DFT results

grattarolaite (Fe3PO7) (space group R3m), -1.2% biaxial strain in the (0001) plane | GGA-PBE (remark: not the ground state; doubtful) | mean electron effective mass 2.62 m_e
ordered Hf0.5Ti0.5O2 (space group Pmn21), at 2 GPa | GGA-PBEsol | volume 11.3 Å³/atom
simple cubic Bi (space group Pm-3m), at 3 GPa | PBE+SOC | volume 33.8 Å³/atom; vs experimental value: Bi (R-3m) at ambient pressure: volume = 35.07 Å³/atom (78 K, diffraction)
B1 zirconium nitride | vdW-DF-cx | density of states within about 0.2 eV of the Fermi level 0.333 states/eV per atom | mean Fermi velocity 10.19 10⁵ m/s